rhombohedral Be3Ni6Si2 in #166 (compare: mixture) was studied in PBEsol, where its volume in PBEsol equals 9.62 Å³ per atom and its formation energy in PBEsol equals -0.536 eV per atom. Within PBEsol, tetragonal Al4Pt4Ce in #139 (compare: elements) is found to have a volume in PBEsol of 16.82 Å³ per atom, a formation energy in PBEsol of -0.988 eV per atom and a largest moment on an atom in PBEsol of 0.00 μB. trigonal Be5ZnN4 in #156 (compare: mixture) was studied in PBEsol, where its volume in PBEsol equals 7.45 Å³ per atom and its formation energy in PBEsol equals -0.904 eV per atom. Within PBEsol, RbBF4 in Pnma (compare: elements) is found to have a volume in PBEsol of 15.45 Å³ per atom and a formation energy in PBEsol of -3.053 eV per atom. Experiment gives RbBF4 (Pnma) a volume of 15.61 Å³/atom (diffraction) and a formation enthalpy of -1880 kJ/mol, or -3.247 eV/atom. orthorhombic Si7B6O23 in #46 (compare: mixture) was studied in PBEsol, where its volume in PBEsol equals 24.45 Å³ per atom and its formation energy in PBEsol equals -2.647 eV per atom. orthorhombic Ir2Er6CaPo2 in #44 (compare: mixture) was studied in PBEsol (remark: 4f levels left out), where its volume in PBEsol equals 26.38 Å³ per atom and its formation energy in PBEsol equals -0.801 eV per atom. Within PBEsol, triclinic Ta2Hf2Sr2O11 in #2 (compare: mixture) is found to have a volume in PBEsol of 12.53 Å³ per atom and a formation energy in PBEsol of -3.256 eV per atom. tetragonal Cu3Ba2O4Br2 in #139 (compare: mixture) was studied in PBEsol, where its volume in PBEsol equals 20.13 Å³ per atom, its formation energy in PBEsol equals -1.466 eV per atom and its largest moment on an atom in PBEsol equals 0.39 μB. Experiment gives it a volume of 20.31 Å³/atom (diffraction). Within PBEsol, monoclinic ThInNa3O5 in #8 (compare: mixture) is found to have a volume in PBEsol of 13.70 Å³ per atom and a formation energy in PBEsol of -2.200 eV per atom. TaO2 in P21/c (compare: mixture) was studied in PBEsol, where its volume in PBEsol equals 11.51 Å³ per atom and its formation energy in PBEsol equals -2.676 eV per atom. In the lab, TaO2 (I41/a) shows a volume of 11.31 Å³/atom (diffraction). Within PBEsol, Ba2SrV2O8 in R-3m (compare: mixture) is found to have a volume in PBEsol of 15.03 Å³ per atom and a formation energy in PBEsol of -2.929 eV per atom. rhombohedral Ni2KS3 in #166 (compare: mixture) was studied in PBEsol, where its volume in PBEsol equals 19.85 Å³ per atom and its formation energy in PBEsol equals -0.658 eV per atom. CaNi5Si3 in Cmcm (compare: mixture) was studied in PBEsol, where its volume in PBEsol equals 13.46 Å³ per atom and its formation energy in PBEsol equals -0.645 eV per atom. Within PBEsol, Sr2ThO4 in Pbam (compare: mixture) is found to have a volume in PBEsol of 16.65 Å³ per atom and a formation energy in PBEsol of -3.272 eV per atom. Within PBEsol, rock-salt-derived NbMg2N3 in #12 (compare: structure) is found to have a volume in PBEsol of 10.32 Å³ per atom and a formation energy in PBEsol of -1.119 eV per atom. Within PBEsol, ThTe2 in P-3m1 (compare: structure) is found to have a volume in PBEsol of 38.72 Å³ per atom and a formation energy in PBEsol of -1.059 eV per atom.